DFT results

1. HfZr2N in Cmmm: GGA-PBEsol lowest zone-centre optic mode frequency (negative when imaginary) 112.7 cm-1
2. tetragonal Rb2SiH5F in I4mm, no. 107: DD-r2SCANH theoretical smallest valence-to-conduction band gap at the same k-point 5.945 eV
3. rhombohedral Y3InAlN5 in R3m, no. 160: r²SCAN directionally averaged hole effective mass (harmonic mean) 0.670 m_e
4. InMnOSe in P4/nmm: r²SCAN ΔEf -0.9 eV per atom
5. rhombohedral CaLa2MnO6 in R-3, no. 148: optPBE-vdW largest single-site spin moment (m_max) 2.715 μB
6. hexagonal gallium arsenide (GaAs) in P6_3/mmc, no. 194: optB88-vdW near-Fermi-level density of states (DOS, window half-width ≈ 0.2 eV) 0.441 states/eV per atom, Fermi velocity averaged over the Fermi surface 8.280 10⁵ m/s
7. cubic Y2AuMg in Fm-3m, no. 225: WC near-Fermi-level density of states (DOS, window half-width ≈ 0.2 eV) 0.867 states/eV per atom, Fermi velocity averaged over the Fermi surface 3.297 10⁵ m/s
8. orthorhombic bismuth trifluoride (BiF3) in Cmcm, no. 63: evGW0@PBEsol (remark: doubtful: the result may owe much to the strain of another method's geometry) reflectance (589 nm) 7.570 %, real part of the complex refractive index at 589 nm 1.759, real part of the complex refractive index at 193 nm 2.070, extinction coefficient k at 193 nm 0.000; vs expt.: BiF3 (cubic, Fm-3m): refractive index 1.74 (at 589 nm)
9. cubic Pt7Pd in Fm-3m, no. 225: EAM (force field) incompressibility 285 GPa
10. triclinic C6H4F8N2O6 in P-1, no. 2, -0.8% (100) biaxial strain: rVV10 cell volume per atom 10 Å3/atom; vs expt.: unstrained C6H4F8N2O6 (P-1): volume 11.69 Å³/atom (293 K, diffraction)
11. wurtzite-derived Mg2PN3, -1.2% uniaxial deformation along [010]: HSE06 theoretical smallest valence-to-conduction band gap at the same k-point 5.858 eV, ΔE vs. the undeformed cell 1.110 meV/atom, applied uniaxial stress (σ > 0 for tension) -2.676 GPa
12. monoclinic hafnium tetrachloride (HfCl4) in P2/c, no. 13, -2% (001) biaxial strain: HSE06@PBE theoretical band-gap energy 5.3 eV
13. Ru2Ir9Co in P4/mmm: MACE-MPA-0 (machine-learned potential) cell volume per atom 14 Å3/atom
14. cubic Sn7Te in Fm-3m, no. 225: GGA-PBEsol near-Fermi-level density of states (DOS, window half-width ≈ 0.2 eV) 0.639 states/eV per atom
15. orthorhombic Cd8SeTe7 in Pmm2, no. 25, with the lattice vectors of Hg8SeTe7: GGA-PBEsol directionally averaged hole effective mass (harmonic mean) 0.128 m_e
16. hexagonal Mo4GaGeC2 in P-6m2, no. 187, -1.5% uniaxial deformation along [0001]: r²SCAN average transverse strain 0.618 %